Calculated properties

| compound | symmetry | case | measured | theory | remark | result |
|---|---|---|---|---|---|---|
| hafnium zirconate | P-4m2, tetragonal | shear strain of +6.75% between the [001] and [110] directions | - | PBE0 | - | computed min. direct gap 6.858 eV |
| Hf3NbO8 | Cmmm | - | - | LAK | doubtful | N(E) within ~0.4 eV of E_F 0.342 states/eV per atom |
| ZrVC2 | R-3m, rhombohedral | - | - | DFT-PBE | - | calculated density 6.306 g/cm3; mean NN distance 2.184 angstrom; lattice parameter a 3.143 angstrom; unit-cell parameter c 15.34 angstrom; ⟨d⟩ from the V site to its 6 NNs 2.145 angstrom |
| lisitsynite (KBSi2O6) | - | uniaxial strain ∥ [001]: -1.5% | - | DFT (r2SCAN) | - | elastic strain energy 1.284 meV/atom; stress along the uniaxial loading direction (positive for tension) -2.232 GPa |
| VHfSe4 | Cmmm, orthorhombic | - | - | WC | - | magnetic moment 0.18 Bohr magnetons per atom |
| rutile germanium oxide | - | - | volume = 9.21 Å³/atom (diffraction) | revPBE+D3(BJ) | - | volume per atom 9.6 A^3/atom |
| PtTe2 | P-3m1 | at 3 GPa | PtTe2 (P-3m1) at ambient pressure: volume = 24.43 Å³/atom (diffraction) | PBE+D3(BJ) | - | volume per atom 23.2 A^3/atom |
| HfTe2 | P-3m1 | at 4 GPa | - | PBE+D3(BJ) | - | relative volume change -8.522 % |
| Ga3CoHo8 | P63mc, hexagonal | - | - | DFT-PBE | - | volume per atom 24.7 A^3/atom |
| TiZrAs2Br2 | - | atomically thin sheet | - | hybrid DFT (HSE06) | doubtful: this k-mesh is coarse for a metal | E_vac − E_F 4.88 eV |
| Ga8CuLu2 | P4/mmm, tetragonal | - | - | BLYP | - | N(E) within ~0.4 eV of E_F 0.403 states/eV per atom |
| Ti3ReSe8 | P-6m2 | at 0.5 GPa | - | GFN1-xTB (tight binding) | doubtful: it relaxed to a cell whose proportions differ from the given one's by over 8% | N(E) within ~0.4 eV of E_F 0.917 states/eV per atom |
| B2 RuAl | - | - | density = 7.95 g/cm³ (B2), a = 2.992 Å (quoted from Fleischer et al.) | DFT-PBEsol | - | calculated density 8.063 g/cm3; mean NN distance 2.578 angstrom; lattice parameter a 2.977 angstrom; ⟨d⟩ from the Al site to its 8 NNs 2.578 angstrom |
| Al2GaInO6 | Cm, monoclinic | shear strain of +1.5% between the [001] and [010] directions | - | DFT-PBEsol | - | computed E_g 2.13 eV |
| SnSSe | - | atomically thin sheet, -1.6% equibiaxial in-plane strain | - | hybrid DFT (HSE06) | - | computed min. direct gap 2.224 eV |
| zinc orthosilicate | Pbam, orthorhombic | - | Zn2SiO4 (R-3): volume = 12.46 Å³/atom (diffraction) | SevenNet-l3i5 (machine-learned potential) | - | volume per atom 9.5 A^3/atom |
| Pb2SnS3 | Immm, orthorhombic | ε_biax = +4.5% in the (001) plane | - | DFT-PBEsol | - | lattice parameter a 4.318 angstrom; b lattice parameter 6.113 angstrom; unit-cell parameter c 12.01 angstrom; calculated density 6.594 g/cm3; mean NN distance 2.928 angstrom; smallest first-neighbour distance of lead 2.950 angstrom |
| NbTaLiRbO6 | R3m, rhombohedral | - | - | MACE-MPA-0+D3(BJ) (machine-learned potential) | without LO-TO splitting | ω_max(Γ) 896 1/cm |
| carbon | R-3, rhombohedral | - | C (diamond, Fd-3m): bulk modulus = 443 GPa | MACE-MPA-0 (machine-learned potential) | - | bulk modulus K 421 GPa |
| Au2Ba3 | R-3, rhombohedral | - | - | DFT (r2SCAN) | - | computed E_g 0.00 eV |
| TlCdAg2 | Pmm2, orthorhombic | - | - | DFT-PBEsol | - | N(E) within ~0.2 eV of E_F 0.306 states/eV per atom; mean magnitude of the group velocity on the Fermi surface 10.00 10⁵ m/s |
| Zn2MgTe3 | P3m1, trigonal | - | - | DFT-PBEsol | - | formation energy per atom -0.52 eV per atom |
| PtCo2NiB4 | Pm | - | - | DFT (r2SCAN) | - | N(E) within ~0.2 eV of E_F 0.482 states/eV per atom |
| AlInO3 | R-3c, rhombohedral | - | - | DFT-PBEsol | - | effective mass of electrons 0.28 m_e |